compound, space group, theory, computed E_gap [eV], measured
Cu2MoSe4, "I-42m, no. 121", HSE06, 1.53, -
F5LiYb2, "I41/a, no. 88", HSE06, 2.69, -
SrBeF4, I41/a, HSE06, 10.04, -
HfSeS, R-3m, r2SCAN+rVV10, 0.87, -
Be4O5Zn, "P21, no. 4", HSE06, 6.86, -
F2Pb, "P63/mmc, no. 194", r2SCANh, 5.26, "F2Pb (CaF2 type, Fm-3m): band gap = 5.0 eV (approximate)"
Bi2Ca2Sr, "P-3m1, no. 164", r2SCANh, 1.82, -
zinc-blende ClCu, -, HSE06, 2.44, "band gap = 3.42 eV (zincblende, 4 K, exciton absorption series)"
AlCOY, "P63mc, no. 186", HSE06, 2.20, -
CdCsTl3, "I4mm, no. 107", r2SCAN, 0.00, -
Mn2Sb3O10, C2/m, r2SCAN+rVV10, 0.17, -
HRbSe, "P4/nmm, no. 129", HSE06, 3.22, -
As3Mn4Na, "P4/mmm, no. 123", PBE, 0.00, -
AgCoF3, C2/c, r2SCAN+U, 2.01, -
AuLi15Lu16O32, "Pmm2, no. 25", HSE06, 4.23, -
Be8Hf2Ni9, "R-3m, no. 166", r2SCAN, 0.00, -
Cl6Rb2Sb, "P4/mmm, no. 123", HSE06, 0.17, -
O25Pb7Si6Th3, "P1, no. 1", HSE06, 4.07, -
Th2Te2BrCl3, Cm, HSE06, 1.56, -
BiGaO6Te, "P312, no. 149", HSE06, 3.67, "band gap = 3.49 eV (298 K, UV-vis diffuse reflectance)"
Eu2O9Ta5, "P4/mmm, no. 123", r2SCAN, 0.00, -
PbF4, F222, PBE, 2.51, -
CsHgSe3Y, "Cmcm, no. 63", r2SCAN, 1.85, "band gap = 2.54 eV (orthorhombic, single crystal, (001) face, measured on (001) crystal face)"
GdLu2O6Sc, "P-1, no. 2", PBE, 3.64, -
BaLiSb, "P63/mmc, no. 194", HSE06, 1.29, -
HfLuO6Ta, "Pc, no. 7", HSE06, 5.51, -
Cl3Cu2HO, "P-1, no. 2", r2SCAN+rVV10, 1.23, -
MgP4, "P21/c, no. 14", r2SCANh, 1.24, -
Ruddlesden-Popper Fe2O6Sr3, -, HSE06, 3.35, -
NiPSc, "Pnma, no. 62", HSE06, 0.00, -
MnS3, "Pnnm, no. 58", PBE, 0.00, -
Y2In3N5, P21, HSE06, 2.23, -